silicon(IV) fluoride (No. 217) by HSE06+D3 → total magnetic moment per atom 0.00 Bohr magnetons per atom
reidite (zirconium(IV) silicate) by HSE06 → total magnetic moment per atom 0.00 Bohr magnetons per atom
Cs24Cr7O25(TeO3) (P1) by HSE06 (remark: the magnetic order is undecided) → total magnetic moment per atom 0.03 Bohr magnetons per atom
KAlTe₂ (potassium aluminum telluride) (No. 140) by r2SCAN+rVV10 → total magnetic moment per atom 0.00 Bohr magnetons per atom
Hf₂ZrN₄ (hafnium zirconium nitride) (No. 12) by r2SCANh → total magnetic moment per atom 0.00 Bohr magnetons per atom
Zr₁₅TaO₃₂ (zirconium tantalum oxide) (No. 1) by r2SCAN → total magnetic moment per atom 0.00 Bohr magnetons per atom
Zn₃BeTe₄ (zinc beryllium telluride) (No. 215) by HSE06+D3 → total magnetic moment per atom 0.00 Bohr magnetons per atom
Mn2FeWO6 (P1) by r2SCAN+U → total magnetic moment per atom 0.00 Bohr magnetons per atom
intermetallic PuPt (No. 63) by r2SCAN (remark: the magnetic order is undecided) → total magnetic moment per atom 0.00 Bohr magnetons per atom; vs experimental value: saturation moment per atom 0.11 μB (magnetisation)
SnMo₃₁S₆₄ (tin molybdenum sulfide) (No. 187) by r2SCAN+rVV10 → total magnetic moment per atom 0.00 Bohr magnetons per atom
Al₃₂PN₃₁ (No. 215) by r2SCAN → total magnetic moment per atom 0.00 Bohr magnetons per atom
Mg16Sn16BiP31 (C2) by r2SCANh → total magnetic moment per atom 0.00 Bohr magnetons per atom
TaMoC (C2/m) by LDA → total magnetic moment per atom 0.00 Bohr magnetons per atom
Sr₃MnRuO₇ (strontium manganese ruthenium oxide) (No. 63) by r2SCAN → total magnetic moment per atom 0.00 Bohr magnetons per atom
cadmium carbodiimide (No. 166) by r2SCAN+rVV10 → total magnetic moment per atom 0.00 Bohr magnetons per atom
Zr₄Ga₃Ge (zirconium gallium germanide) (No. 44) by r2SCAN → total magnetic moment per atom 0.00 Bohr magnetons per atom